GeSi₂N₄ (No. 6), +1% biaxial strain parallel to (001) | PBE | lattice constant a: 7.888 Å | lattice constant b: 3.025 Å | lattice constant c: 7.818 Å | density: 3.802 g/cm³ | mean distance to the nearest neighbour: 1.768 Å | shortest distance from Ge to its first shell of neighbours: 1.839 Å
Sn₃V₂O₈, 2D slab, +2.4% equibiaxial in-plane strain | PBEsol | electron affinity: 3.53 eV
Fe2CoNiB4 (Pm), -2% biaxial strain in the (001) plane | PET-OMat-S (machine-learned potential) | volume: 7.8 Å³ per atom
ZrO₂ (No. 137), +1.5% biaxial strain in (110), no Poisson relaxation | HSE06@PBE | computed smallest direct gap: 6.073 eV [experiment: ZrO2 (tetragonal, P42/nmc): smallest direct gap = 5.87 eV (film, nanostructure, 5 nm layers in Al2O3 nanolaminate, Al2O3 absorption subtracted, optical transmission and reflection)]
RbLiGe₂Cl₆ (No. 123), at p = 3 GPa | PBE | computed band gap: 0.32 eV
Ge4SSeTe2 (Pm) | rev-vdW-DF2 | hole mass (harmonic mean over directions): 0.393 m_e
4H-SiC (P63mc), started as P63mc | GFN1-xTB (tight binding) | computed smallest direct gap: 3.118 eV [experiment: SiC (cubic, F-43m): smallest direct gap = 6.0 eV (300 K)]
RbC₈ (No. 191), ε_[0001] = -2%, uniaxial | LDA | density of states within about 0.2 eV of the Fermi level: 0.232 states/eV per atom | energy relative to the unstrained cell: 0.935 meV/atom | uniaxial stress, positive in tension: -1.069 GPa
In₄TeSe₂S (No. 156) | PET-OMat-S+D3(BJ) (machine-learned potential) | elastic constant C44: 9.25 GPa | Poisson's ratio (Hill average): 0.289
In₃ScO₆ (No. 146) | PBE | volume: 13.1 Å³ per atom
WSSe, 2D slab, +3% equibiaxial in-plane strain | WC (remark: doubtful) | ionization potential: 5.02 eV
ZrNi₂ (No. 227) | PBEsol | volume: 13.4 Å³ per atom [experiment: volume = 13.78 Å³/atom (diffraction)]
HgSiBi2 (P3m1), at 3 GPa | r2SCAN | density of states within about 0.2 eV of the Fermi level: 0.470 states/eV per atom
TiMo₃S₄Se₄ (No. 6) | PBE+D3(BJ) | volume: 18.7 Å³ per atom
AlGa₂PAs₂ (No. 44) | SCAN | hole mass (harmonic mean over directions): 0.198 m_e
HfSnO₄ (No. 65), ε_[010] = -0.5%, uniaxial | HSE06@PBE | computed band gap: 3.92 eV
CdInAlO₄ (No. 160), +1.5% biaxial strain in (0001), no Poisson relaxation | LAK | energy relative to the unstrained cell: 5.201 meV/atom | mean in-plane stress, positive in tension: 4.721 GPa
PbSrZrSnO6 (F-43m) | SevenNet-0 (machine-learned potential) | lowest optical phonon at the zone centre (negative if imaginary): -157.4 cm⁻¹
Cu3Ni3P4Cl4 (Imm2) | PBEsol | density of states within about 0.4 eV of the Fermi level: 0.594 states/eV per atom
W₂CoPt (No. 25) | SevenNet-l3i5 (machine-learned potential) | lowest optical phonon at the zone centre (negative if imaginary): 28.07 cm⁻¹
GaAl₂As₂Sb (No. 44) | PBEsol | mean electron mass: 0.35 electron masses
ordered ZnSe₀.₅Te₀.₅ (No. 160) | PBE0@PBE | computed smallest direct gap: 2.146 eV [experiment: ZnSe0.5Te0.5 (alloy, F-43m): band gap = 2.12 eV]
AgAlS2 (P3m1), +1% uniaxial strain along [1-100] | PBEsol (remark: without LO-TO splitting) | top optical phonon: 442 cm⁻¹
GaTe, sheet | MS2 | ionization potential: 5.50 eV
low cristobalite (SiO₂), at p = 12 GPa | PBEsol | computed smallest direct gap: 5.809 eV [experiment: SiO2 (P42/mnm) at ambient pressure: optical gap = 8.75 eV (single crystal, 290 K, optical absorption threshold)]
KScZr₂O₆ (No. 38) | MACE-MPA-0+D3(BJ) (machine-learned potential) | lowest optical phonon at the zone centre (negative if imaginary): 59.73 cm⁻¹
ordered Sn₀.₅Ge₀.₅Te (No. 8) | PBEsol | lattice constant a: 7.520 Å | lattice constant b: 4.301 Å | lattice constant c: 7.483 Å | density: 6.495 g/cm³ | mean distance to the nearest neighbour: 2.919 Å | β of the conventional cell: 109.3 °
TlSe (P63/mmc), +1% biaxial strain in the (0001) plane | PBE+D3 | computed band gap: 0.00 eV [experiment: unstrained TlSe (I4/mcm): band gap = 0.74 eV (298 K)]
MgZnSe2 (R3m) | PET-OMat-S+D3(BJ) (machine-learned potential) | volume: 24.3 Å³ per atom
La₃ScO₆ (No. 8), keeping the La₃YO₆ lattice | WC | computed band gap: 3.56 eV
CrZrHfN₃ (No. 107) | MACE-MPA-0 (machine-learned potential) | lowest optical phonon at the zone centre (negative if imaginary): 113.0 cm⁻¹
InAlCO (No. 156), -1.2% biaxial strain parallel to (0001) | PBEsol | lattice constant a: 3.378 Å | lattice constant c: 5.454 Å | density: 5.232 g/cm³ | mean distance to the nearest neighbour: 1.988 Å | shortest distance from Al to its first shell of neighbours: 1.918 Å | longest distance from Al to its first shell of neighbours: 1.998 Å